Q: What does MACE-MPA-0 (machine-learned potential) give for orthorhombic PdNiGe (space group Amm2)?
A: The bulk modulus is 152 GPa.

Task: estimate the PBE0@PBE result for Se substituting for S (site 1 of 3) in Bi4S3Te3 (space group Cm) (1 in 9).
Answer: computed widest gap near the Fermi level 1.045 eV and computed gap between filled and empty levels 1.045 eV
Measurements on undoped Bi2Te1.5S1.5 (alloy, R-3m) find a band gap of 0.2 eV (ARPES at 10-80 K).

Task: estimate the PBEsol result for the (11-20) surface of wurtzite GaP (space group P63mc) (3.8 Å film).
Answer: ionization energy 5.81 eV
In the lab, GaP (F-43m) shows an ionisation energy of 6.01 eV.

Q: What does HSE06@PBE give for the (11-20) surface of InAlSb2 (space group R3m) (6.8 Å film)?
A: The computed band gap is 0.63 eV.

Task: estimate the PW91 result for the orthorhombic Ru2PAs(0 1 0) surface (space group Pmn21) (11.2 Å film).
Answer: work function 4.62 eV

Task: estimate the LDA result for the B1 silver monochloride(0 0 1) surface (11.2 Å film).
Answer: ionization energy 5.92 eV
In the lab, AgCl (Fm-3m) shows an ionisation energy of 6 eV (photoemission threshold).

Task: estimate the HSEsol result for the orthorhombic TiWO5(1 0 0) surface (space group Pmn21) (3.8 Å film).
Answer: computed band gap 4.25 eV

Task: estimate the PBE result for the (11-20) surface of RuIr (space group P-6m2) (8.1 Å film).
Answer: density of states within about 0.2 eV of the Fermi level 1.511 states/eV per atom

Q: What does rev-vdW-DF2 give for a free-standing 2D crystal of monoclinic HfZrSe2Te2 (space group P2/m) (4 layers)?
A: The density of states within about 0.2 eV of the Fermi level is 0.190 states/eV per atom.

Task: estimate the revPBE result for the orthorhombic PbGeSSe(1 0 0) surface (space group Pmn21) (4.0 Å film).
Answer: electron affinity 3.38 eV

Task: estimate the PBE+D3(BJ) result for a free-standing 2D crystal of monoclinic Hf3ZrSSe7 (space group Cm) (2 layers).
Answer: hole mass (harmonic mean over directions) 0.187 m_e

Q: What does PBE0@PBE give for the monoclinic Ga2AlNP2(0 1 0) surface (space group Cm) (7.3 Å film)?
A: The computed band gap is 3.25 eV.